With LDA+SOC, we obtain for SrCaSb [#139] (remark: without LO-TO splitting) a highest zone-center phonon of 216 cm-1.

Calculations on HfGeO₄ (hafnium germanate) [#65] (+3% (001) biaxial strain) with MACE-MPA-0 (machine-learned potential) yield a lowest optical phonon at the zone centre (negative if imaginary) of 139.6 cm⁻¹.

With DFT-r2SCAN, we obtain for Ti₃Co₂Ag₃ [#189] a density of states within about 0.2 eV of the Fermi level of 0.538 states/eV per atom.

With DFT-PBEsol, we obtain for Ti3VC3N [R3m] an elastic constant C33 of 538.6 GPa, an elastic constant C44 of 225.3 GPa, a Poisson's ratio (Hill average) of 0.209, a longitudinal speed of sound in a polycrystal of 10.29 km/s, a transverse speed of sound in a polycrystal of 6.240 km/s and an elastic Debye temperature of 971.7 K.

With DFT-r2SCAN, we obtain for spinel cadmium aluminate [#227] a lattice constant a of 8.376 Å, a density of 5.208 g/cm³, a mean distance to the nearest neighbour of 1.964 Å and a mean distance from Al to its 6 nearest neighbours of 1.940 Å.

With optB88-vdW, we obtain for YTi₂Ir₂ [#69] a density of states within about 0.4 eV of the Fermi level of 0.890 states/eV per atom.

With SCAN, we obtain for Cd₅SSe₂Te₂ [#107] a density of states within about 0.2 eV of the Fermi level of 0.138 states/eV per atom.

Calculations on Y₂Mn₂CoCuGe₄ [#21] with optB88-vdW yield a density of states within about 0.2 eV of the Fermi level of 0.612 states/eV per atom and a largest spin moment on one atom of 3.004 μB.

With HISS+SOC, we obtain for ZnGa₂Se₃S [#8] a longitudinal speed of sound in a polycrystal of 4.288 km/s, a transverse speed of sound in a polycrystal of 2.484 km/s and an elastic Debye temperature of 288.6 K.

With sX-LDA, we obtain for InAl₄SbAs₄ [#44] (+1% (001) biaxial strain) a calculated band gap of 1.23 eV.

Calculations on Li₂CaTiO₄ [#121] with LDA+U yield an elastic constant C13 of 59.34 GPa, an elastic constant C33 of 111.5 GPa, an elastic constant C44 of 31.09 GPa, a Poisson's ratio (Hill average) of 0.340, a longitudinal speed of sound in a polycrystal of 6.721 km/s and a transverse speed of sound in a polycrystal of 3.310 km/s.

With DFT-PBEsol, we obtain for NaLaTe₂ [#166] a long-wavelength refractive index (mean over directions) of 2.724 and a birefringence (extraordinary less ordinary index) of -0.336.

Calculations on PbHg₂ZnS₄ [#121] with DFT-PBEsol yield a formation energy of -0.36 eV/atom.

Calculations on CaBiAlO₄ [#12] with DFT-PBEsol yield a mean electronic relative permittivity of 3.930 and a long-wavelength refractive index (mean over directions) of 1.982.

Calculations on BeZn₃S₄ [#156] with PET-OMAD-S+D3(BJ) (machine-learned potential) yield a volume of 17.5 Å³/atom.

With DFT-r2SCAN, we obtain for BaAsO₃ [#225] (remark: doubtful: two programs disagree under PBEsol) a calculated band gap of 0.73 eV.

With WC, we obtain for ScZrP₂ [#166] a calculated band gap of 0.00 eV.

With DFT-PBEsol, we obtain for HgGa₂SeTe₃ [#1] (remark: without LO-TO splitting) a highest zone-center phonon of 230 cm-1.

With DFT-PBEsol, we obtain for Sc3SiTe2 [Immm] a volume of 22.9 Å³/atom.

Calculations on SnCdZn₆Se₈ [#111] with DFT-r2SCAN yield a formation energy of -0.69 eV/atom.

With SCAN, we obtain for C54 titanium digermanide [#70] a density of states within about 0.2 eV of the Fermi level of 0.341 states/eV per atom.

Calculations on D019 Fe₃Sn [#194] (-1.2% (0001) biaxial strain) with SCAN+rVV10 yield a density of states within about 0.2 eV of the Fermi level of 0.562 states/eV per atom, a spin polarisation near the Fermi level of -28.74 %, a largest spin moment on one atom of 2.654 μB, an energy relative to the unstrained cell of 2.175 meV/atom and a mean in-plane stress, positive in tension of -2.582 GPa. In experiments on unstrained Fe3Sn (P63/mmc), the ordered moment is 2.2 μB (for Fe, saturation magnetisation).

With DFT-HSE06, we obtain for TaNb₃P₃N [#8] a volume of 14.4 Å³/atom.

Calculations on Sr4GeTeI2 [P2/m] (-1.5% uniaxial strain along [100]) with DFT-HSE06 yield a calculated band gap of 0.74 eV.